First-principles data

1. strontium metavanadate in C222: r²SCAN dominant Raman mode frequency 1001 1/cm, percent area of the most intense Raman band 28, differential Raman cross section per unit volume of the strongest line 340 ×10⁻⁹ per cm per sr, total Raman scattering efficiency 1200 ×10⁻⁹ per cm per sr, average electronic dielectric constant 3.65
2. AgHoTe<sub>2</sub> in P-42<sub>1</sub>m: r2SCAN+rVV10 and r2SCAN dominant Raman mode frequency 130 1/cm, percent area of the most intense Raman band 50, differential Raman cross section per unit volume of the strongest line 2700 ×10⁻⁹ per cm per sr, total Raman scattering efficiency 5500 ×10⁻⁹ per cm per sr, average electronic dielectric constant 9.92
3. yttrium molybdate in P-42<sub>1</sub>m: r²SCAN dominant Raman mode frequency 979 1/cm, percent area of the most intense Raman band 20, differential Raman cross section per unit volume of the strongest line 160 ×10⁻⁹ per cm per sr, total Raman scattering efficiency 780 ×10⁻⁹ per cm per sr, average electronic dielectric constant 3.22
4. CaAl2As2O7 in R32: r²SCAN dominant Raman mode frequency 469 1/cm, percent area of the most intense Raman band 22, differential Raman cross section per unit volume of the strongest line 59 ×10⁻⁹ per cm per sr, total Raman scattering efficiency 260 ×10⁻⁹ per cm per sr, average electronic dielectric constant 3.03
5. HgAg<sub>2</sub>SI<sub>2</sub> in Cmc2<sub>1</sub>: r2SCAN+rVV10 and r2SCAN dominant Raman mode frequency 286 1/cm, percent area of the most intense Raman band 48, differential Raman cross section per unit volume of the strongest line 2200 ×10⁻⁹ per cm per sr, total Raman scattering efficiency 4600 ×10⁻⁹ per cm per sr, average electronic dielectric constant 5.51
6. BaMo<sub>2</sub>O<sub>11</sub>Se<sub>2</sub> in Cmc2<sub>1</sub>: r²SCAN dominant Raman mode frequency 969 1/cm, percent area of the most intense Raman band 14, differential Raman cross section per unit volume of the strongest line 260 ×10⁻⁹ per cm per sr, total Raman scattering efficiency 1800 ×10⁻⁹ per cm per sr, average electronic dielectric constant 3.73
7. BaSe2O5 in P21/c: r²SCAN dominant Raman mode frequency 864 1/cm, percent area of the most intense Raman band 20, differential Raman cross section per unit volume of the strongest line 240 ×10⁻⁹ per cm per sr, total Raman scattering efficiency 1200 ×10⁻⁹ per cm per sr, average electronic dielectric constant 3.33
8. Sr3C3Te in P-6m2: r²SCAN dominant Raman mode frequency 150 1/cm, percent area of the most intense Raman band 51, differential Raman cross section per unit volume of the strongest line 650 ×10⁻⁹ per cm per sr, total Raman scattering efficiency 1300 ×10⁻⁹ per cm per sr, average electronic dielectric constant 5.40
9. ZnMgSe<sub>2</sub> in I-42d: r2SCAN+rVV10 and r2SCAN dominant Raman mode frequency 99 1/cm, percent area of the most intense Raman band 43, differential Raman cross section per unit volume of the strongest line 34 ×10⁻⁹ per cm per sr, total Raman scattering efficiency 79 ×10⁻⁹ per cm per sr, average electronic dielectric constant 5.17
10. Sn<sub>4</sub>Se<sub>3</sub>S in Pm: r2SCAN+rVV10 and r2SCAN dominant Raman mode frequency 153 1/cm, percent area of the most intense Raman band 30, differential Raman cross section per unit volume of the strongest line 43000 ×10⁻⁹ per cm per sr, total Raman scattering efficiency 140000 ×10⁻⁹ per cm per sr, average electronic dielectric constant 14.45
11. SrSnN2 in I-42d: r²SCAN dominant Raman mode frequency 492 1/cm, percent area of the most intense Raman band 56, differential Raman cross section per unit volume of the strongest line 640 ×10⁻⁹ per cm per sr, total Raman scattering efficiency 1100 ×10⁻⁹ per cm per sr, average electronic dielectric constant 5.85
12. wurtzite beryllium selenide: r²SCAN dominant Raman mode frequency 492 1/cm, percent area of the most intense Raman band 38, differential Raman cross section per unit volume of the strongest line 88 ×10⁻⁹ per cm per sr, total Raman scattering efficiency 230 ×10⁻⁹ per cm per sr, average electronic dielectric constant 5.56; vs experiment: BeSe (F-43m): electronic permittivity 6.1
13. zinc-blende gallium arsenide in F-43m: r²SCAN dominant Raman mode frequency 265 1/cm, percent area of the most intense Raman band 100, differential Raman cross section per unit volume of the strongest line 5000 ×10⁻⁹ per cm per sr, total Raman scattering efficiency 5000 ×10⁻⁹ per cm per sr, average electronic dielectric constant 11.63; vs experiment: electronic permittivity 11.1 (square of high-frequency refractive index)
14. InScBi<sub>2</sub>O<sub>6</sub> in R3: r²SCAN dominant Raman mode frequency 76 1/cm, percent area of the most intense Raman band 24, differential Raman cross section per unit volume of the strongest line 720 ×10⁻⁹ per cm per sr, total Raman scattering efficiency 3000 ×10⁻⁹ per cm per sr, average electronic dielectric constant 5.36
15. BaSi<sub>2</sub>P<sub>2</sub> in P4<sub>2</sub>mc: r²SCAN dominant Raman mode frequency 275 1/cm, percent area of the most intense Raman band 20, differential Raman cross section per unit volume of the strongest line 1300 ×10⁻⁹ per cm per sr, total Raman scattering efficiency 6600 ×10⁻⁹ per cm per sr, average electronic dielectric constant 9.70